* BN (P-6m2, No. 187), freestanding sheet, 2-layer: DFT-LDA (remark: doubtful) ionization energy 6.13 eV
* Na4AgCl5 (Immm), (100) surface, 8.0 Å film: DFT (PBE) ionization energy 5.63 eV
* Nb$_{2}$S$_{5}$(100) surface (C2, No. 5), t$_{film}$ = 19.5 Å: r2SCAN meta-GGA ionization energy 6.52 eV
* SSeW (P-3m1, No. 164), freestanding sheet, 1L nanosheet: r2SCAN meta-GGA (remark: doubtful) ionization energy 5.94 eV
* AlGa$_{2}$NP$_{2}$(11-20) surface (P3m1, No. 156), t$_{film}$ = 7.3 Å: DFT (PBEsol) ionization energy 5.55 eV
* LuO$_{3}$Sc, (001) thin film, around 12 Å in thickness, indices relative to the ordered structure's axes: rVV10 ionization energy 6.26 eV
* 3R-WS2 (R3m), sheet, 5 layers: PBE+D3(BJ) (remark: doubtful) ionization energy 4.84 eV [lab value: WS2 (R3m): ionisation energy 5.74 eV (film, 1 layer)]
* S$_{7}$SeSn$_{3}$Ti (Cm, No. 8), freestanding sheet, 1L nanosheet: PBE+D3(BJ) ionization energy 6.39 eV
* 6H-CdI2 (P-3m1), sheet, 1 layer: PBE+D3(BJ) ionization energy 6.28 eV
* HfSe$_{2}$, freestanding sheet: r2SCAN meta-GGA ionization energy 6.66 eV
* TiSiO4 (Cmmm), (010) surface, 15.7 Å film: r2SCAN meta-GGA ionization energy 7.81 eV
* ordered In$_{0.5}$Al$_{0.5}$N(11-20) surface (P3m1, No. 156), t$_{film}$ = 9.9 Å: DFT (PBE) ionization energy 5.32 eV
* zincblende GaP(110) surface (F-43m, No. 216), t$_{film}$ = 11.5 Å: PBE+D3(BJ) ionization energy 5.34 eV [lab value: ionisation energy 6.01 eV ((110) face)]
* AsIn$_{3}$PSb(100) surface (Imm2, No. 44), t$_{film}$ = 4.4 Å: LAK ionization energy 4.90 eV
* alpha-quartz GeO$_{2}$(0001) surface (P3$_{1}$21, No. 152), t$_{film}$ = 11.5 Å: HSE06@PBE ionization energy 9.73 eV
* diamond (C), (110) surface, 13.8 Å film with H-terminated surfaces: DFT (PBEsol) ionization energy 2.98 eV
* 1T-HfS$_{2}$ (P-3m1, No. 164), freestanding sheet, 3-layer: HSE06@PBE ionization energy 6.87 eV
* SSeSn(110) surface (Imma, No. 74), t$_{film}$ = 10.6 Å: r2SCAN meta-GGA ionization energy 6.05 eV
* Bi2SSeTe (R3m), two-dimensional (2D) nanosheet, 1 layer: PBE+D3(BJ) (remark: doubtful) ionization energy 5.39 eV
* Al$_{2}$GaP$_{3}$(11-20) surface (P3m1, No. 156), t$_{film}$ = 3.9 Å: DFT (PBEsol) ionization energy 5.88 eV
* SSeTi (P6$_{3}$mc, No. 186), freestanding sheet, 4-layer: PBE+D3(BJ) (remark: doubtful) ionization energy 5.84 eV
* CaMgS2 (R-3m), (10-10) surface, 6.7 Å film: DFT (PBE) ionization energy 5.09 eV
* CuPt-ordered In$_{0.5}$Ga$_{0.5}$P(11-20) surface, t$_{film}$ = 4.0 Å: DFT-LDA ionization energy 5.74 eV
* Al$_{2}$InN$_{3}$(11-20) surface (P3m1, No. 156), t$_{film}$ = 9.8 Å: r2SCAN meta-GGA ionization energy 5.31 eV